Task: estimate the PW91 result for IrTe2 (C2/m) (under +0.75% of biaxial strain in the (11-20) plane).
Answer: DOS within ~0.4 eV of EF 0.537 states/eV per atom

When HfC (phase not stated) is measured, the mean surface energy is 2.13 J/m² (1723 K, multiphase equilibrium).
Q: What does LDA give for the (110) surface of rock-salt HfC (Fm-3m) (11.3 Å film)?
A: The E_surf is 4.09 J/m².

Task: estimate the PET-OMat-S (machine-learned potential) result for Pt2Mo-type VNi₂(001) (11.3 Å thick film).
Answer: E_surf 2.52 J/m²

Q: What does PBE give for HfZr₂CN₂ (P3m1)?
A: The DOS within ~0.4 eV of EF is 0.287 states/eV per atom.

Q: What does PBE give for TiGa₃N₄ (Pm-3m)?
A: The a is 4.304 Å.

In the lab, CoGa3 (P42/mnm) shows a volume of 15.60 Å³/atom (diffraction).
Task: estimate the revPBE result for CoGa₃ (P4₂/mnm).
Answer: V/N 16.4 Å³/atom

Q: What does PBE give for NbNiSi(110) (F-43m) (10.0 Å thick film) (remark: doubtful)?
A: The DOS within ~0.2 eV of EF is 0.454 states/eV per atom.

As measured, WS2 (R3m) has an optical gap of 2.07 eV (3R).
Task: estimate the LDA result for rhombohedral tungsten disulphide.
Answer: calculated bandgap energy 0.83 eV

Task: estimate the PBEsol result for Na₂Sn₅Bi (I4/mmm) (remark: doubtful: the cell and its end members may not have kept one structure).
Answer: ΔE_mix vs. Pm-3m NaSn₃ and Pm-3m NaBi₃ -2.502 meV/atom

Q: What does LDA give for tetragonal tungsten silicide?
A: The DOS within ~0.2 eV of EF is 0.102 states/eV per atom.

Task: estimate the r2SCAN+D3(BJ) result for a two-dimensional (2D) nanosheet of cadmium(II) chloride (R-3m) (number of layers: 5).
Answer: ionisation energy 8.30 eV

Q: What does PET-OMat-S (machine-learned potential) give for CoAg(11-20) (P-6m2) (4.1 Å thick film)?
A: The E_surf is 1.15 J/m².

Q: What does rigid-ion Morse (force field) give for Ge₃SiO₈ (P2/m)?
A: The V/N is 9.1 Å³/atom.

Q: What does PBEsol give for an antimony atom occupying an arsenic lattice site (next to 3 Al and 1 Ga) in Ga₄Al₃BN₄As₄ (P3m1) (1 out of 8)?
A: The a is 7.058 Å, the unit-cell edge length c is 5.871 Å, the average distance from the impurity site to the 4 nearest atoms is 2.522 Å and the relative variation of the volume per atom is 1.814 %.

Task: estimate the LDA result for a molybdenum atom occupying a zirconium lattice site in HfZrC₂ (R-3m) (biaxially strained by +1% in the (0001) plane ({111} in cubic notation), substituted fraction 1/8).
Answer: DOS within ~0.4 eV of EF 0.215 states/eV per atom

Q: What does PBE0@PBE give for InGa₂Al₂As₅(010) (Cm) (8.2 Å thick film)?
A: The calculated minimum direct energy gap is 2.612 eV.